Calculated properties

With DFT-r2SCAN, we obtain for tetragonal SrAg2Au [I4/mmm] a volume of 22.0 Å³/atom.

Calculations on monoclinic Mg2HgTe3 [Cc] with DFT-r2SCAN yield a volume of 34.3 Å³/atom.

Calculations on monoclinic CaNb2O6 [C2/m] with DFT-r2SCAN yield a volume of 13.8 Å³/atom. As measured, CaNb2O6 (Pbcn) has a volume of 12.41 Å³/atom (diffraction).

Calculations on monoclinic TiXe15N16H16O48F32 [Cm] with r2SCAN+D4 yield a volume of 14.8 Å³/atom.

With DFT-r2SCAN, we obtain for hexagonal Au2InGa2 [P63/mmc] a volume of 20.2 Å³/atom.

Calculations on alpha-Si3N4 [P31c] with r2SCAN+rVV10 yield a volume of 10.4 Å³/atom. In the lab, it shows a volume of 10.49 Å³/atom (diffraction).

With r2SCAN+rVV10, we obtain for tetragonal IrSn3S [P4/nmm] a volume of 22.3 Å³/atom.

With DFT-r2SCAN, we obtain for monoclinic Cu2GaGePS3 [Cm] a volume of 18.7 Å³/atom.